Calculated properties

zincblende GaAs, (110) face, thickness t = 12.2 Å
functional: PBE0@PBE
calculated band gap: 2.1 eV
expt.: bulk GaAs (cubic, F-43m): band gap 1.42 eV (direct)

RuIrSi$_{2}$ (space group P4/mmm, no. 123), (110) face, thickness t = 10.5 Å
functional: PET-OMAD-S (machine-learned potential)
surface energy: 1.0 J/m2

SbAs (space group R3m), (11-20) surface, 10.1 Å film
functional: GGA-PBE
remark: doubtful: it includes the strain energy of another functional's geometry
surface energy: 0.4 J/m2

GaS (space group P6$_{3}$mc, no. 186), freestanding sheet, thickness 1 layer
functional: PBEsol+D3
calculated smallest direct gap: 2.641 eV
expt.: bulk GaS (P63/mmc): smallest direct gap 2.83 eV (single crystal, 298 K, peak position, possibly excitonic, reflection peak)

ordered Mg$_{0.5}$Zn$_{0.5}$O (space group Pmn2$_{1}$, no. 31)
functional: GGA-PBEsol
lattice constant a: 3.269 Å
lattice constant b: 5.607 Å
lattice constant c: 5.175 Å
density: 4.260 g/cm³
mean distance to the nearest neighbour: 1.970 Å
shortest distance between two atoms: 1.967 Å

ordered PbS$_{0.5}$Te$_{0.5}$ (space group C2/m, no. 12), (010) face, thickness t = 17.6 Å
functional: GGA-PBE
electron affinity: 3.8 eV

KFeS$_{2}$ (space group C2/c, no. 15), Se substitutional on S (Se$_{S}$), 1 of 16 replaced
functional: PBE0
calculated widest gap near the Fermi level: 3.326 eV
calculated gap between filled and empty levels: 3.326 eV
largest spin moment on one atom: 3.545 μB
expt.: undoped KFeS2 (C2/c): band gap 0.35 eV

ZrTa$_{2}$C$_{3}$ (space group I4/mmm, no. 139), (001) face, thickness t = 6.8 Å
functional: DFT-LDA
density of states within about 0.2 eV of the Fermi level: 0.254 states/eV per atom

CsCrS$_{2}$ (space group R$\bar{3}$m, no. 166), (11$\bar{2}$0) face, thickness t = 3.7 Å
functional: GGA-PBEsol
net magnetic moment: 0.8 μB/atom

SnGe$_{2}$N$_{4}$ (space group P2$_{1}$/m, no. 11), (010) face, thickness t = 6.4 Å
functional: DFT-LDA
electron affinity: 5.5 eV

Suzuki-type Na$_{6}$MnCl$_{8}$
functional: GGA-PBE
formation energy: -1.7 eV/atom

OsSb$_{2}$, (100)-oriented film, thickness ≈ 9 Å
functional: HSEsol
calculated band gap: 0.0 eV

ordered W$_{0.5}$Mo$_{0.5}$SSe (space group Pm, no. 6)
functional: HSE06@PBE
calculated band gap: 1.2 eV
expt.: W0.5Mo0.5SSe (alloy, P63/mmc): optical gap 1.74 eV (nanostructure, UV-Vis absorbance)

Nb2W (space group Fmmm), (001) surface, 20.6 Å film
functional: GGA-PBEsol
work function: 4.6 eV

Be$_{2}$Zn$_{3}$S$_{4}$Se (space group R3m, no. 160)
functional: PBEsol+D3(BJ)
calculated widest gap near the Fermi level: 1.993 eV
calculated gap between filled and empty levels: 1.993 eV

PdAuSn$_{8}$ (space group C222, no. 21)
functional: RPBE
remark: doubtful: it includes the strain energy of another functional's geometry
formation energy: -0.1 eV/atom